Compound & Space group & System & Functional & Remark & Highest zone-center phonon frequency [cm-1] & expt. \\
\hline
rock-salt NaF & Fm-3m & - & PBE & without LO-TO splitting & 229 & highest zone-centre phonon 250.5 cm⁻¹ \\
tetragonal ZrHfS$_4$ & P$\bar{4}$m2 & - & r2SCAN & without LO-TO splitting & 387 & - \\
orthorhombic GeSi$_7$ & Pmm2 & at 4 GPa & PET-OMat-S (machine-learned potential) & without LO-TO splitting & 520 & - \\
C15 Al$_2$Sc & Fd$\bar{3}$m & at 10 GPa & PBEsol & without LO-TO splitting & 544 & - \\
trigonal GaIn$_3$Se$_4$ & P3m1 & +1% uniaxial strain along [0001] & PBE+D3(BJ) & without LO-TO splitting & 257 & - \\
hexagonal Ga$_3$AlB$_4$N$_4$P$_4$ & P$\bar{6}$m2 & - & PET-OMAD-S+D3(BJ) (machine-learned potential) & without LO-TO splitting & 979 & - \\
trigonal ZnCdMgO$_3$ & P3m1 & - & PBE & without LO-TO splitting & 565 & - \\
cubic Ta$_2$Sr$_2$O$_7$ & Fd$\bar{3}$m & on the lattice of Ca2Ta2O7 & PBE & without LO-TO splitting & 890 & - \\
wurtzite SiGe & P63mc & +0.8% biaxial strain in the (10-10) plane & Tersoff (force field) & without LO-TO splitting & 444 & Si0.5Ge0.5 (diamond-type random alloy, Fd-3m): highest zone-centre phonon 490 cm⁻¹ (film, 300 K, Raman scattering) \\
Li2HCl & R-3m & - & PBEsol & without LO-TO splitting & 745 & - \\
Si & - & - & LDA & without LO-TO splitting & 520 & highest zone-centre phonon 519 cm⁻¹ (diamond, Raman spectroscopy) \\
rhombohedral TiBaO$_3$ & - & - & PBE & without LO-TO splitting & 539 & highest zone-centre phonon 522 cm⁻¹ (single crystal, Raman scattering) \\
InP & - & -4.5% biaxial strain in the (001) plane, other dimensions held & Vashishta (force field) & without LO-TO splitting & 399 & unstrained InP (zinc blende (B3), F-43m): highest zone-centre phonon 306.9 cm⁻¹ (confocal micro-Raman) \\
anti-Ruddlesden-Popper Ca$_4$Sb$_2$O & - & on the lattice of Ca4Bi2O & PBEsol & without LO-TO splitting & 313 & - \\
trigonal Ga$_3$BP$_3$Sb & P3m1 & - & PET-OMat-S (machine-learned potential) & without LO-TO splitting & 571 & - \\
hcp Ag & - & - & r2SCAN & without LO-TO splitting & 165 & - \\